First-principles data

Compound & Space group & Theory & Remark & ΔE_f [eV atom⁻¹] & lab value \\
\hline
SrPbHf2O6 & P4/mmm & DFT-PBEsol & - & -3.05 & - \\
orthorhombic NiGe & - & DFT-PBEsol & - & -0.37 & - \\
In2GaAlS6 & P-6m2 & BLYP & doubtful: it includes the strain energy of another functional's geometry & -0.56 & - \\
InNbC2 & No. 186 & SCAN & doubtful: it includes the strain energy of another functional's geometry & 0.41 & - \\
Mn3Fe3Si2 & No. 187 & PET-OMat-S (machine-learned potential) & - & -0.25 & - \\
BaZrSe3 & No. 194 & DFT-PBEsol & - & -1.63 & - \\
Sn2Pb3Si3 & R3m & DFT-PBE & - & 0.33 & - \\
GeSiO4 & Cmmm & DFT-r2SCAN & doubtful: it includes the strain energy of another functional's geometry & -2.35 & - \\
ordered MgCl1.5Br0.5 & No. 187 & DFT-r2SCAN & - & -1.86 & - \\
Al2NP & No. 160 & PET-OMat-S (machine-learned potential) & - & -0.70 & - \\
ordered NbS1.5Se0.5 & No. 156 & DFT-PBE & doubtful: it includes the strain energy of another functional's geometry & -1.04 & - \\
TiMoN2 & No. 164 & DFT-PBEsol & - & -1.21 & - \\
Al2ZnSnO6 & No. 187 & DFT-PBEsol & - & -1.88 & - \\
B2 TiCo & Pm-3m & DFT-PBE & doubtful & -0.40 & formation enthalpy = -82.6 kJ/mol, or -0.428 eV/atom (298 K, direct synthesis calorimetry) \\
Ag4Rh2HgSi & No. 160 & DFT-PBEsol & doubtful: it includes the strain energy of another functional's geometry & 0.01 & - \\
PdCuNiSn & No. 31 & MACE-MPA-0 (machine-learned potential) & - & -0.23 & - \\
AuGaS2 & No. 187 & PBE+D3(BJ) & - & -0.17 & - \\
YCd2Si2 & P-3m1 & DFT-r2SCAN & doubtful: it includes the strain energy of another functional's geometry & -0.22 & - \\
Mg2AuAg & Fm-3m & PET-OMAD-S (machine-learned potential) & - & -0.44 & - \\
FeC2N2Te2 & C2/m & DFT (LDA) & - & 0.31 & - \\
SnPbSi14 & No. 111 & DFT-PBE & - & 0.14 & - \\
KCr11O17 & R3m & PBE+U & - & -2.18 & - \\
Cs2BaV4O12 & No. 123 & DFT-r2SCAN & - & -2.72 & - \\
Nb5SiC6 & No. 157 & MACE-MPA-0 (machine-learned potential) & - & -0.21 & - \\
ordered Sc0.5Al0.5N & No. 164 & PET-OMat-S (machine-learned potential) & - & -1.54 & - \\
Pb3Ge3WO12 & No. 146 & DFT-PBEsol & - & -1.67 & - \\
YHfN2 & P4/mmm & PET-OMat-S (machine-learned potential) & - & -1.76 & - \\
Os2Fe3C & P41212 & DFT-PBE & - & 0.24 & - \\
MoO2 & No. 227 & DFT (LDA) & doubtful: it includes the strain energy of another functional's geometry & -2.00 & MoO2 (P21/c): formation enthalpy = -142.8 kcal/mol \\
Ti3SiGe4 & P3m1 & MS2 & doubtful: it includes the strain energy of another functional's geometry & 0.49 & - \\
Ge2SbGaTe5 & No. 156 & RPBE & doubtful: it includes the strain energy of another functional's geometry & -0.10 & - \\
W2MoO9 & No. 123 & WC & doubtful: it includes the strain energy of another functional's geometry & -2.07 & - \\